Compound & Symmetry & System & Functional & Remark & Result & expt. \\
\hline
ZrTiSe$_{4}$ & I$\bar{4}$m2 & - & DFT (LDA) & - & N(E) within ~0.2 eV of E$_{F}$ 0.293 states/eV per atom & - \\
SnGe & F$\bar{4}$3m & - & DFT (PBEsol) & - & mean atomic volume 28.6 Å³ per atom & - \\
Zn$_{3}$InGaO$_{6}$ & R3m & under 3 GPa pressure & DFT (PBEsol) & - & mean atomic volume 11.6 Å³ per atom & - \\
SbFeO$_{3}$ & R3m & ε_[0001] = -1.5%, uniaxial & r²SCAN+rVV10 & - & magnetic moment 0.00 μB per atom & - \\
ScSnSbS$_{4}$ & - & freestanding sheet & DFT (r2SCAN) & - & unit cell dimension a 3.887 Å; mean NN distance 2.684 Å; geometric thickness (center to center of the outermost atoms) 9.607 Å & - \\
LaIn$_{2}$N$_{3}$ & P$\bar{3}$m1 & - & DFT (PBE) & - & bulk modulus B$_{0}$ 136 GPa & - \\
TiSiC$_{2}$ & Cm & under biaxial strain of +0.8% in the (001) plane & PET-OMat-S (machine-learned potential) & - & mean atomic volume 12.0 Å³ per atom & - \\
PdMnSb & F-43m & on the lattice of NiMnSb & WC & - & magnetic moment 1.33 μB per atom & unstrained PdMnSb (C1b, F-43m): saturation moment per atom = 1.32 μB \\
Pb2ScNbO6 & Pmm2 & - & DFT (r2SCAN) & - & formation energy from the elements -2.55 eV atom⁻¹ & - \\
Ti$_{3}$NiSi$_{4}$ & Pmc2$_{1}$ & under biaxial strain of +1% in the (001) plane & DFT (LDA) & - & theoretical bandgap energy 0.00 eV & - \\
ZrTaWN$_{3}$ & P3m1 & - & DFT (r2SCAN) & - & mean atomic volume 10.9 Å³ per atom & - \\
Al$_{3}$PAs$_{2}$ & Imm2 & ε_[010] = -0.5%, uniaxial & PBE+D3 & doubtful & electron effective mass 0.32 m₀ & - \\
LiZnP & F-43m & -1% biaxial strain in the (001) plane & mBJ & - & hole conductivity effective mass (directional harmonic mean) 0.313 m₀ & - \\
Tl$_{2}$Ba$_{2}$CuO$_{6}$ & Cmce & - & PBE+D3 & - & N(E) within ~0.4 eV of E$_{F}$ 0.151 states/eV per atom & - \\
MgSn$_{2}$ZnO$_{4}$ & P3m1 & - & SevenNet-l3i5 (machine-learned potential) & - & formation energy from the elements -1.42 eV atom⁻¹ & - \\
Ti$_{2}$NbCN$_{2}$ & Amm2 & - & DFT (PBEsol) & - & theoretical bandgap energy 0.00 eV & - \\
fluorite CaF$_{2}$ & - & - & GW (G0W0 from PBE) & - & theoretical bandgap energy 10.62 eV & band gap = 11.8 eV (indirect) \\
SnSiO$_{4}$ & Cmmm & under biaxial strain of +2.4% in the (001) plane & DFT (PBE) & - & mean atomic volume 10.6 Å³ per atom & - \\
perovskite-type YRh$_{3}$B & - & - & DFT (LDA) & - & N(E) within ~0.2 eV of E$_{F}$ 0.665 states/eV per atom & - \\
Pb$_{2}$TiCrO$_{6}$ & P4/mmm & - & PBE+rVV10L & - & magnetic moment 0.20 μB per atom & - \\
HfSnO4 & P4/mmm & at 8 GPa & PET-OMat-S+D3(BJ) (machine-learned potential) & - & mean atomic volume 10.6 Å³ per atom & - \\
La$_{2}$Co$_{2}$O$_{3}$Se$_{2}$ & I4/mmm & alternating spin-up and spin-down (101) planes & DFT (PBE) & - & N(E) within ~0.2 eV of E$_{F}$ 0.563 states/eV per atom; maximum local spin moment 1.506 Bohr magnetons & La2Co2O3Se2 (I4/mmm): ordered moment = 3.53 μB (for Co, neutron powder diffraction) \\
Ga$_{3}$InN$_{4}$ & R$\bar{3}$m & under 20 GPa pressure & DFT (r2SCAN) & - & theoretical bandgap energy 1.52 eV & In0.25Ga0.75N (alloy, wurtzite, P63mc): band gap = 2.71 eV (film, spectroscopic ellipsometry) \\
Ir & Im$\bar{3}$m & - & MEAM (force field) & doubtful: the cell is unstable against strain in DFT & arithmetic mean of the Voigt and Reuss shear moduli 140.8 GPa; Hill Young's modulus E$_{H}$ 358.0 GPa; Poisson's ratio (Voigt–Reuss–Hill average) 0.271 & Ir (fcc, Fm-3m): shear modulus = 221 GPa, Young's modulus = 524 GPa, Poisson's ratio = 0.26 (293 K) \\